Calculated properties

At the HSE06 level, hexagonal Au-Al compound Au₂Al (space group P6₃/mmc) (remark: doubtful: it relaxed to a cell whose proportions differ from the given one's by over 8%; without LO-TO splitting) shows a top zone-centre optical mode of 309 1/cm. At the PBEsol level, orthorhombic Ir-Al compound IrAl₇ (space group Cmmm) (remark: without LO-TO splitting) shows a top zone-centre optical mode of 381 1/cm. At the r²SCAN level, tetragonal manganese aluminum silicide MnAlSi (space group I4/mmm) (remark: without LO-TO splitting) shows a top zone-centre optical mode of 488 1/cm. In experiments on unstrained WS2 (P63/mmc), the highest zone-centre phonon is 438.3 cm⁻¹ (powder, 300 K, infrared reflectance). According to r2SCAN+D3(BJ), 2H-WS₂ (space group P6₃/mmc) (uniaxial strain ε = -4.5% along [11̄00]) (remark: without LO-TO splitting) has a top zone-centre optical mode of 452 1/cm. According to PET-MAD-S 1.6 (machine-learned potential), monoclinic rubidium silver aluminum fluoride RbAgAlF₆ (space group C2) (remark: without LO-TO splitting) has a top zone-centre optical mode of 610 1/cm. At the HSE06 level, Ce2N2Se (space group P-3m1) (remark: without LO-TO splitting) shows a top zone-centre optical mode of 503 1/cm. According to CHGNet 0.3.0+D3(BJ) (machine-learned potential), monoclinic Y₂Ge₂O₇ (space group C2/m) (+2% equibiaxial strain in (001), other strain components zero) (remark: without LO-TO splitting) has a top zone-centre optical mode of 846 1/cm. According to HSE06, monoclinic lead niobium oxide PbNb₂O₆ (space group C2/m) ((001) biaxial strain, ε = +3%) (remark: without LO-TO splitting) has a top zone-centre optical mode of 861 1/cm. At the PBEsol level, L12 Ni3Ge (space group Pm-3m) (+1.6% uniaxial strain along [111]) (remark: without LO-TO splitting) shows a top zone-centre optical mode of 300 1/cm. At the PET-MAD-S 1.6 (machine-learned potential) level, high-temperature Ru₂Ge₃ (at 12 gigapascals) (remark: without LO-TO splitting) shows a top zone-centre optical mode of 349 1/cm. At the LDA level, cubic Pt-Ag compound PtAg₃ (space group Pm3̄m) (remark: without LO-TO splitting) shows a top zone-centre optical mode of 196 1/cm. At the MACE-MPA-0 (machine-learned potential) level, orthorhombic Ti-Rh-Ni-Cu compound TiRhNiCu (space group Pmmm) (remark: without LO-TO splitting) shows a top zone-centre optical mode of 255 1/cm. At the SG4 level, orthorhombic SnSTe (space group I2₁2₁2₁) (remark: without LO-TO splitting) shows a top zone-centre optical mode of 315 1/cm. At the PBEsol level, AuGeAs2 (space group C2/m) (remark: without LO-TO splitting) shows a top zone-centre optical mode of 226 1/cm. According to PET-OMAD-S (machine-learned potential), tetragonal cesium sodium magnesium selenide CsNaMgSe₂ (space group I4̄m2) (remark: without LO-TO splitting) has a top zone-centre optical mode of 271 1/cm. According to r²SCAN, monoclinic Ag₂Ga₂GeO₆ (space group C2/m) (at 9 gigapascals) (remark: without LO-TO splitting) has a top zone-centre optical mode of 664 1/cm. At the MACE-MPA-0 (machine-learned potential) level, orthorhombic ordered ScSb₀.₂P₀.₈ (space group Immm) (remark: without LO-TO splitting) shows a top zone-centre optical mode of 325 1/cm. At the PET-MAD-S 1.6 (machine-learned potential) level, InGa5ScN7 (space group R3m) (remark: without LO-TO splitting) shows a top zone-centre optical mode of 718 1/cm. At the PET-OMat-S (machine-learned potential) level, La4P3Sb (space group Cmmm) (remark: without LO-TO splitting) shows a top zone-centre optical mode of 245 1/cm. According to HSE06, hexagonal Ti-In compound Ti₄In₃ (space group P6/mmm) (remark: without LO-TO splitting) has a top zone-centre optical mode of 277 1/cm. According to PBEsol, tetragonal Al-W-V compound Al₃W₂V (space group P4/mmm) (in the unit cell of Ta₃W₂V) (remark: without LO-TO splitting) has a top zone-centre optical mode of 275 1/cm. At the r²SCAN level, hcp Ir (space group P63/mmc) (+2.4% biaxial strain in the (11-20) plane) (remark: without LO-TO splitting) shows a top zone-centre optical mode of 169 1/cm. In experiments on CuGaO2 (rhombohedral delafossite, R-3m), the highest zone-centre phonon is 729 cm⁻¹ (Raman spectroscopy). At the PBEsol level, tetragonal copper gallium oxide CuGaO₂ (space group I4̄2d) (remark: without LO-TO splitting) shows a top zone-centre optical mode of 645 1/cm. At the HSE06 level, rhombohedral thallium scandium fluoride TlScF₆ (space group R3̄) (at 10 gigapascals) (remark: without LO-TO splitting) shows a top zone-centre optical mode of 610 1/cm. At the r²SCAN level, L12 Al₃Y (space group Pm3̄m) (remark: without LO-TO splitting) shows a top zone-centre optical mode of 302 1/cm. At the PBEsol level, triclinic CdAlGaSe₃Te (space group P1) ((100) biaxial strain, ε = -1.5%) (remark: without LO-TO splitting) shows a top zone-centre optical mode of 360 1/cm. At the r²SCAN level, monoclinic Li₂ZnGeS₂Se₂ (space group C2) (remark: without LO-TO splitting) shows a top zone-centre optical mode of 393 1/cm. At the PBEsol level, tetragonal Sr-Zn compound Sr₂Zn (space group I4/mmm) (remark: without LO-TO splitting) shows a top zone-centre optical mode of 118 1/cm. According to r²SCAN, Sc3TiIn4 (space group I4/mmm) (on the lattice of LuSc3In4) (remark: without LO-TO splitting) has a top zone-centre optical mode of 219 1/cm. According to HSE06+D3(BJ), monoclinic SOCl₂ (space group P2₁/m) (at 1 gigapascals) (remark: without LO-TO splitting) has a top zone-centre optical mode of 1273 1/cm. At the r2SCAN+D3(BJ) level, monoclinic PtSSe (space group C2/m) ((100) biaxial strain, ε = +2.4%) (remark: without LO-TO splitting) shows a top zone-centre optical mode of 328 1/cm. According to PET-OMat-S (machine-learned potential), orthorhombic Ca-Au compound Ca₂Au (space group Cmce) (uniaxial strain ε = -0.5% along [100]) (remark: without LO-TO splitting) has a top zone-centre optical mode of 163 1/cm.